DFT results

According to DFT-PBEsol, a two-dimensional crystal of FeSe (-2% biaxial strain in its plane) (remark: doubtful) has a work function of 4.31 eV.

According to DFT-PBE, YSnGe (#63) (on the lattice of YAlGe) has a density of states within about 0.2 eV of the Fermi energy of 0.404 states/eV per atom.

At the HSEsol level, Nb3Br8 (R-3m) shows a calculated Eg of 0.16 eV. In the lab, it shows an optical gap of 0.37 eV (layer-dimerized low-temperature phase, single crystal, FTIR transmission spectroscopy).

At the PBE+U level, Li₃BiCo₂O₆ (#12) shows a magnetic moment of 0.00 μB/atom.

At the PBEsol+U level, BaTiO3 (Amm2) shows a calculated Eg of 2.46 eV. Experimentally, BaTiO3 (P4mm) has a band gap of 3.23 eV.

At the DFT-PBE level, a two-dimensional crystal of TiSnS₄ (+1.5% uniaxial strain along a shortest lattice vector) shows an EA of 6.31 eV.

According to DFT-PBEsol, In₂GaAlSe₆ (#187) has an incompressibility of 65 GPa.

At the LDA (VWN) level, black As (-1.5% uniaxial strain along [001]) shows a density of states within about 0.2 eV of the Fermi energy of 0.100 states/eV per atom.

At the DFT-PBE level, MoNbN (#156) (on the lattice of TaNbN) shows a density of states within about 0.2 eV of the Fermi energy of 0.676 states/eV per atom and a mean Fermi velocity ⟨vF⟩ of 5.177 10⁵ m/s.

At the DFT-PBE level, Ba₃ZrTi₂O₉ (#65) (-1.5% uniaxial strain along [100]) shows a calculated Eg of 2.02 eV.

At the DFT-r2SCAN level, HfMoTi₂O₈ (#65) shows a density of states within about 0.4 eV of the Fermi energy of 0.187 states/eV per atom, a degree of spin polarisation around EF of 93.58 % and a largest local magnetic moment (spin contribution) of 0.978 Bohr magnetons.

According to DFT-HSE06, GaAl₂As₃ (#44) has a calculated lowest direct band-gap energy E_dir of 2.331 eV.